DFT results

Task: estimate the optB86b-vdW result for bismuth replacing antimony (next to 3 Ga and 1 In) in InGa₃PSb₃ (Amm2) (1 in 12).
Answer: computed HOMO-LUMO energy gap ΔEHL 0.000 eV

Q: What does r2SCAN give for In₇PbO₁₂ (P1̄) (far pair)?
A: The closest separation of the Pb atom pair is 5.131 Å.

Q: What does r2SCAN give for BaPb₇Si₄O₁₆ (Pm)?
A: The crystal density is 7.452 g/cm3, the mean NN distance is 1.838 Å, the cell length a is 7.451 Å, the lattice parameter b is 5.556 Å, the unit-cell parameter c is 10.53 Å and the lattice angle β of the conventional cell is 90.57 degrees.

Task: estimate the PBEsol result for Ru4Co5 (I4/mmm).
Answer: net magnetization 0.1 μB/atom

In the lab, WMoS4 (alloy, P63/mmc) shows an optical gap of 1.87 eV (1 layer, reflectance contrast at room temperature).
Task: estimate the r2SCAN+D3(BJ) result for a sheet of WMoS₄ (Cmm2) (3 layers).
Answer: computed energy gap 1.3 eV

Task: estimate the r2SCAN result for the (100) surface of Rh8Pd (I4/mmm) (8.0 Å film).
Answer: D(E) averaged from about 0.2 eV below to about 0.2 eV above EF 1.605 states/eV per atom

Task: estimate the SCAN+rVV10 result for a (110) film of InSb (about 8 Å thick, with P for the outermost Sb).
Answer: computed energy gap 0.0 eV

Task: estimate the PBEsol+DMFT result for tantalum replacing vanadium (15-fold site) in V₃C (Cmcm) (1 in 18).
Answer: largest long-lived d-shell local moment in the paramagnetic state 0.135 μ_B and max. instantaneous d moment 1.817 μ_B

Task: estimate the r2SCAN+rVV10 result for lithium replacing tin in Sn₂TiO₄ (P4₂/mbc) (1 in 8).
Answer: substitutional energy -0.9 eV

Q: What does LDA give for phosphorus replacing nitrogen in Zr₃InN₂ (P6₃/mmc) (1 in 12) (remark: doubtful: it includes the strain energy of another functional's geometry)?
A: The substitutional energy is 2.7 eV.

Experiment gives AgHgPS4 (Pc) a band gap of 2.63 eV (optical band gap).
Q: What does PBE0 give for AgHgPS₄ (Pc)?
A: The computed max. energy gap near EF is 3.226 eV and the computed HOMO-LUMO energy gap ΔEHL is 3.226 eV.

Q: What does r2SCAN give for gallium replacing indium in RaIn₂P₂ (P6₃/mmc) (1 in 12)?
A: The computed max. energy gap near EF is 0.216 eV and the computed HOMO-LUMO energy gap ΔEHL is 0.216 eV.

Q: What does PBEsol give for a neutral phosphorus vacancy (site 1 of 3) in Al₇P₆As (Imm2) (28-atom cell)?
A: The average displacement of first-nearest-neighbor atoms away from the defect site is -0.246 Å and the maximum displacement of a host atom from its unrelaxed position is 0.519 Å.

Task: estimate the r2SCAN+D4 result for a neutral interstitial lithium atom in In₄Se₃S (Pmm2) (32-atom cell, from the pure elements) (remark: doubtful).
Answer: E_form -0.6 eV

Task: estimate the HSE06 result for a neutral Sb vacancy in AuSb (Fm-3m) (32-atom cell, Sb-rich) (remark: doubtful: it includes the strain energy of another functional's geometry).
Answer: E_form 0.9 eV

Q: What does HSE06 give for a neutral cobalt vacancy in TaRuCo (P6₃/mmc) (36-atom cell, from the pure elements) (remark: doubtful: it includes the strain energy of another functional's geometry)?
A: The E_form is 0.5 eV.